crystal & space group & system & method & remark & cell volume per atom [Å³ per atom] & measured \\
\hline
Mg2AgAlTe4 & I-42m & -1% biaxial strain in the (100) plane & PET-OMAD-S (machine-learned potential) & - & 31 & - \\
cubic Co-Pt-Pd-Cu compound CoPtPdCu & F$\bar{4}$3m & - & EAM (force field) & - & 13 & - \\
tetragonal CaTiO$_{3}$ & I4/mcm & - & PET-OMAD-S (machine-learned potential) & - & 11 & volume = 11.76 Å³/atom (298 K, diffraction) \\
monoclinic rubidium chromium selenide (RbCrSe$_{2}$) & C2/c & - & HSE06 hybrid DFT & doubtful: it relaxed to a cell whose proportions differ from the given one's by over 8% & 34 & - \\
cubic In$_{2}$Ga$_{2}$PAs$_{3}$ & F$\bar{4}$3m & - & r2SCAN meta-GGA & - & 25 & - \\
cubic La-Cu compound LaCu$_{5}$ & F$\bar{4}$3m & - & HSE06 hybrid DFT & - & 16 & - \\
orthorhombic CTe$_{2}$ & Ibam & under 6 GPa & r2SCAN+D4 & - & 21 & - \\
orthorhombic scandium indium aluminum nitride (ScInAl$_{2}$N$_{4}$) & Cmmm & under 3 GPa & DFT (PBEsol) & - & 10 & - \\
Ti5Co6Cu & Immm & -3% uniaxial strain along [001] & r2SCAN meta-GGA & - & 12 & - \\
monoclinic hafnium tungsten selenide (HfWSe$_{4}$) & P2/m & - & rVV10 & - & 23 & - \\
monoclinic lead zirconium oxide (PbZrO$_{3}$) & P2$_{1}$/m & uniaxial [010] strain of +1.2% & r2SCAN meta-GGA & - & 14 & unstrained PbZrO3 (Pbam): volume = 14.27 Å³/atom (100 K, diffraction) \\
Ru2As3P & Pm & +1.2% biaxial strain in the (001) plane & r2SCAN meta-GGA & - & 17 & - \\
tetragonal In-Ga-Bi compound InGaBi$_{2}$ & I$\bar{4}$2d & - & r2SCAN meta-GGA & - & 35 & - \\
ZrNbVN3 & Imm2 & -2.4% biaxial strain in the (001) plane & DFT (PBEsol) & - & 10 & - \\
CrB-type ScSi & - & - & r2SCAN meta-GGA & - & 18 & - \\
YSc3BN5 & Imm2 & - & DFT (PBEsol) & - & 11 & - \\
monoclinic In$_{3}$B$_{2}$Sb$_{5}$ & C2/m & - & DFT (PBEsol) & - & 24 & - \\
tetragonal Mn-Co-In compound MnCo$_{2}$In$_{3}$ & P4/mmm & - & MACE-MPA-0 (machine-learned potential) & - & 16 & - \\
Fe5Co2Pd & R3m & - & MACE-MPA-0 (machine-learned potential) & - & 12 & - \\
orthorhombic lutetium selenide (LuSe$_{5}$) & Cmcm & - & r2SCAN+D3(BJ) & - & 27 & - \\
In2Ga2SSe3 & Pm & -1.2% biaxial strain in the (001) plane & PET-OMAD-S+D3(BJ) (machine-learned potential) & - & 24 & - \\
TiNi6Si & P4/mmm & - & WC & - & 11 & - \\
La4Zn4Al3In & Pm & - & CHGNet 0.3.0 (machine-learned potential) & - & 24 & - \\
orthorhombic MgZn$_{3}$Se$_{2}$Te$_{2}$ & Cmmm & - & BEEF-vdW & - & 23 & - \\